Computed values

Compound  Space group  System  measured  Functional  Result
orthorhombic Gd₃VO₆  Cmc2₁  -  -  r²SCAN  magnetic moment 0.0 μB per atom
monoclinic SrCaCrNbO₆  Pc  neutral vacant oxygen site (Vac_O), O-rich  -  r2SCAN+U  formation energy 6.0 eV
cubic Ti₁₆Fe₁₅Ge  Fm3̄m  -  -  r²SCAN  density 6.38 g/cm³; energy above competing phases 34 meV/atom; cohesive energy 4.89 eV/atom; states at Fermi level 0.68 per eV per atom
Sc3GeTe2  P-3m1  -  -  r2SCAN+rVV10  formation energy -1.2 eV per atom
cubic NaWO₃ (100)  -  -  -  r²SCAN  adsorption energy of F by r2SCAN -2.505 eV
tetragonal Ag₂BeSiS₄  I4̄  -  -  r2SCAN+rVV10  volume 19 Å³ per atom
alpha-Al₂O₃  -  copper incorporated on the aluminum sublattice (Cu_Al)  -  the study of a defect (r2SCAN, against HSE06's band edges)  defect's formation energy in mid-gap, under the growth that favours it 0.25 eV
tetragonal Li₂SnF₆  P4₂/mnm  -  -  r²SCAN  depth of the self-trapped electron's level 3.53 eV; electron self-trapping energy 1.29 eV; self-trapping energy of an electron on a metal or metalloid 1.29 eV
orthorhombic SrPdTl₂ (112)  Cmcm  -  -  r²SCAN  work function 3.5 eV
orthorhombic PtGe₃  Cmce  -  -  r²SCAN  formation energy -0.1 eV per atom
orthorhombic In(SH)S  Pmn2₁  -  -  r2SCAN+rVV10  formation energy -0.5 eV per atom
orthorhombic Ti₂AlB₂  Cmmm  -  -  r²SCAN  volume 11 Å³ per atom
rhombohedral Eu₇Er₈TaTe₁₆  R3̄m  -  -  r2SCAN+rVV10  shear modulus 31 GPa; Young's modulus 79 GPa
orthorhombic CdSiAsP  I2₁2₁2₁  -  -  r2SCAN+D4  volume 22 Å³ per atom
rhombohedral ordered Ga₀.₂Al₀.₈Sb  R3m  -  -  r²SCAN  formation energy -0.3 eV per atom
rock-salt ZrS  Fm-3m  no spin  ZrS (P4/nmm): volume 19.88 Å³/atom (diffraction)  r²SCAN  volume 18 Å³ per atom